DFT results

At the r2SCAN level, SnAuLi₂ [F4̄3m, #216] (+2.4% biaxial strain in the (111) plane) shows an a-axis length of 6.562 Å, a density ρ of 7.754 g/cc, an avg. NN distance rNN of 2.766 Å, a smallest first-neighbour distance of gold of 2.751 Å, a longest Au–X distance (X = first-shell neighbor) of 2.871 Å and an ε⊥ (normal to the (111) plane) of -0.836 %. In experiments on unstrained SnAuLi2 (F-43m), a = 6.438 Å (diffraction). At the LDA level, CoNi3Ge2Si2 [Pmm2] (-3.6% uniaxial strain along [010]) shows a D(E) averaged from about 0.4 eV below to about 0.4 eV above EF of 0.389 states/eV per atom. According to PBEsol, TlPt₅Si [P4/mmm, #123] (+1.5% biaxial strain in the (001) plane) has an ε⊥ (normal to the (001) plane) of -1.630 %. According to CHGNet 0.3.0 (machine-learned potential), LuIn3 [Pm-3m] has a V/N of 24.5 Å3/atom. Experiment gives LuIn3 (Pm-3m) a volume of 23.59 Å³/atom (diffraction). At the PBEsol level, Ti3VAl2C2 [P3m1] (+2% biaxial strain in the (0001) plane) shows a V/N of 13.5 Å3/atom. According to PBEsol, AlBNAs [R3m, #160] (remark: without LO-TO splitting) has a highest optical phonon frequency at Γ of 863 cm⁻¹. According to LDA, Ag₄AsH [R3̄m, #166] (on the lattice of Ag4AsF) has a D(E) averaged from about 0.2 eV below to about 0.2 eV above EF of 0.382 states/eV per atom. At the PBEsol level, a two-dimensional (2D) nanosheet of GaInSSe (-1.5% biaxial strain in its plane) (remark: without LO-TO splitting) shows a highest optical phonon frequency at Γ of 320 cm⁻¹.